{"compound": "Cs2Mg2Te3", "space_group": "C2/m, no. 12", "method": "r²SCAN+rVV10", "volume [Å³/atom]": 40}
{"compound": "rocksalt SSn", "space_group": "Fm-3m, no. 225", "measured": "SSn (Pnma): cohesive energy 682 kJ/mol, or 3.53 eV per atom (heats of formation); SSn (orthorhombic, Pnma): density 5.08 g/cm³", "method": "r2SCAN", "density [g/cm³]": 5.10, "cohesive energy [eV/atom]": 3.50, "states at Fermi level [per eV per atom]": 0.013}
{"compound": "CuLu3O6", "space_group": "P-1, no. 2", "method": "strained cells' levels (r²SCAN, without spin-orbit coupling)", "holes' deformation potential [eV]": 3.0}
{"compound": "O9P2Te2", "space_group": "Cc, no. 9", "method": "G0W0 from r²SCAN", "calculated excess of the least direct gap over the band gap by G0W0, before the exciton [eV]": 0.00}
{"compound": "CuKS", "space_group": "Pnma, no. 62", "method": "r²SCANh", "calculated band gap [eV]": 2.7}
{"compound": "SrLaO2(O2)", "space_group": "Cm", "method": "HSE06", "calculated least direct gap [eV]": 2.08}
{"compound": "Al2SbAs", "space_group": "P-4m2", "method": "PBEsol, with the gap widened to HSE06's", "electronic permittivity with the gap widened to HSE06's": 9.4, "static permittivity with the gap widened to HSE06's": 11.1}
{"compound": "HfRu", "space_group": "Fd-3m", "method": "r2SCAN", "density [g/cm³]": 13.82, "energy above competing phases [meV/atom]": 746, "cohesive energy [eV/atom]": 6.45, "states at Fermi level [per eV per atom]": 0.74}
{"compound": "Cu7LaO12", "space_group": "Im-3, no. 204", "system": "temperature: 300", "method": "Boltzmann equation in r²SCAN+U", "mean width of the phonons, as a share of their frequency, at 300 K by the Boltzmann equation in r2SCAN+U [%]": 0.90}
{"compound": "B2NiTa2", "space_group": "P4/mbm, no. 127", "method": "r2SCAN", "shear modulus [GPa]": 144, "Young's modulus [GPa]": 370}
{"compound": "3R-MoS2", "measured": "MoS2 (P63/mmc): highest zone-centre phonon 470 cm⁻¹ (300 K, infrared reflectivity)", "method": "HSE06+D3", "highest vibration at Γ, without the longitudinal shift, in HSE06 [cm⁻¹]": 500, "scattering efficiency of the strongest Raman line above 50 cm⁻¹ in HSE06 [10⁻⁹ per cm and steradian]": 3813.4, "share of the strongest Raman line in the spectrum's area, in HSE06 [%]": 61, "scattering efficiency of all the Raman lines above 50 cm⁻¹, longitudinal ones aside, in HSE06 [10⁻⁹ per cm and steradian]": 6202.8, "frequency of the strongest Raman line in HSE06 [cm⁻¹]": 441}
{"compound": "Pt6AuZn5", "space_group": "Immm", "method": "r2SCAN", "net magnetic moment [μB/atom]": 0.0}